Compound  Symmetry  Case  experimental value  Theory  Remark  Result
silver aluminium oxide  No. 194  uniaxially strained by +3% along [0001]  -  r2SCAN  -  strain averaged over the two transverse directions -0.408 %
BaSr5Zr6O18  No. 187  -  -  r2SCAN  -  hole eff. mass (directional harmonic avg.) 1.820 m0; maximum phonon frequency at Γ (simulation cell) 872.3 1/cm
Cd3Sn3Se2Te4  No. 12  -  -  r2SCAN  -  V/N 28.6 A^3/atom
alpha-zinc pyrovanadate  No. 15  +0.75% shear, axes [010] and [100]  unstrained Zn2V2O7 (C2/c): static permittivity 9.67 (polycrystal, microwave dielectric measurement)  r2SCAN  -  ε_s 9.4
AgAuS2  C2/m  +2% uniaxial strain along [100], other dimensions held  -  r2SCAN+D3(BJ)  -  DOS near E_F (about ±0.2 eV) 0.088 states/eV per atom; energy difference ΔE with respect to the unstrained lattice 1.223 meV/atom; uniaxial stress (tension positive) 0.942 GPa
Nb2Mn3Si  No. 166  -  -  MACE-MPA-0 (machine-learned potential)  without LO-TO splitting  maximum zone-center phonon frequency (no LO-TO splitting) 321 1/cm
Ni3AuSn2  P-3m1  -  -  PET-OMat-S (machine-learned potential)  -  formation energy per atom -0.13 eV/atom
Al5P4As  No. 119  uniaxially strained by -3.6% along [100]  -  r2SCAN  -  lowest Γ-point phonon frequency excluding acoustic modes (imaginary reported as negative) 88.51 1/cm; lattice thermal conductivity (κ_xx + κ_yy + κ_zz)/3 at 300 K 52.80 W m-1 K-1; κ_ph(300 K) perpendicular to the c axis 62.35 W m-1 K-1; mean κ_lat of the monoisotopic crystal at T = 300 K 52.80 W m-1 K-1
SiS2  Pna21  +1.5% biaxial strain in the (001) plane, other dimensions held  unstrained SiS2 (bulk chain structure of edge-sharing tetrahedra, Ibam): highest zone-centre phonon 630 cm⁻¹ (Raman)  HSE06  without LO-TO splitting  maximum zone-center phonon frequency (no LO-TO splitting) 579 1/cm
wolfram  -  uniaxially strained by +2.25% along [110]  -  HSE06  -  DOS near E_F (about ±0.2 eV) 0.303 states/eV per atom; average Fermi velocity 9.913 10⁵ m/s
C5H3ClN2O2  P1  at 2 GPa  -  vdW-DF3-opt1  -  calculated direct band gap 2.433 eV
TiMn2Ga  No. 225  -  -  r2SCAN+rVV10  doubtful  magnetic moment 1.17 μB per atom
GaBiO4  No. 65  +4.5% shear, axes [100] and [001]  -  r2SCAN  -  energy difference ΔE with respect to the unstrained lattice 4.752 meV/atom; shear component of the stress tensor 2.886 GPa
MgCdPb2As4  No. 82  -  -  SevenNet-l3i5 (machine-learned potential)  -  V/N 30.5 A^3/atom
GeSe2  I-42d  -1.5% biaxial strain in the (110) plane  -  PBEsol  -  energy difference ΔE with respect to the unstrained lattice 1.356 meV/atom; average in-plane stress (tensile positive) -0.541 GPa
L12 PtAu3  -  -  -  EAM (force field)  -  maximum phonon frequency at Γ (simulation cell) 139.5 1/cm
In2AsSb  Pmm2  -  -  PET-OMAD-S (machine-learned potential)  -  θ_D from elastic constants 201.3 K
La2Ag4ZnIn3  No. 38  +6.75% shear, axes [100] and [010]  -  PBEsol  -  calculated band gap E_g 0.00 eV
Na2CuAsS4  No. 121  -  -  HISS  -  V/N 22.9 A^3/atom
RbCa2Cl5  Immm  -  -  mBEEF  -  calculated direct band gap 5.805 eV
SrSnN  P4/nmm  -  -  PBEsol  -  V/N 20.6 A^3/atom
Rb2GeCl5Br  I4mm  -  -  PET-OMAD-S (machine-learned potential)  -  bulk modulus B_0 13 GPa
Ca2MgCo2  Immm  on the lattice of Ca2MgRh2  -  r2SCAN  -  DOS near E_F (about ±0.2 eV) 0.623 states/eV per atom; spin polarization P close to the Fermi level -29.57 %; largest on-site spin moment 1.665 μB
K3LaBr6  C2/m  -  -  r2SCAN  -  ε_∞ (isotropic average) 2.615; mean long-wavelength refractive index 1.617
MoPt3  No. 221  in the unit cell of CrPt3  -  r2SCAN+SOC  -  magnetic moment 0.50 μB per atom
Hf3WCN3  No. 38  -  -  PBEsol  -  V/N 11.2 A^3/atom
Al4NAs2Sb  I-4  on the lattice of Ga4NAs2Sb  -  BEEF-vdW  -  lowest Γ-point phonon frequency excluding acoustic modes (imaginary reported as negative) 107.1 1/cm
BaPbZr2O6  No. 44  -  -  HSE12  -  calculated direct band gap 5.559 eV
ditantalum carbide  No. 227  -  Ta2C (P-3m1): formation enthalpy -200 kJ/mol (give or take 0.033, derived from data at 1,740 to 1,900 K, at 298 K, from equilibrium pressures of CO)  r2SCAN  -  formation energy per atom -0.54 eV/atom
SrLaPTe  No. 160  -  -  SevenNet-l3i5 (machine-learned potential)  -  V/N 32.4 A^3/atom
CaMgRh2N2  No. 69  -  -  r2SCAN  -  lowest Γ-point phonon frequency excluding acoustic modes (imaginary reported as negative) 69.93 1/cm
lutetium orthotantalate  No. 13  +2.4% [010] uniaxial strain, lateral dimensions fixed  -  TASK  -  calculated direct band gap 5.605 eV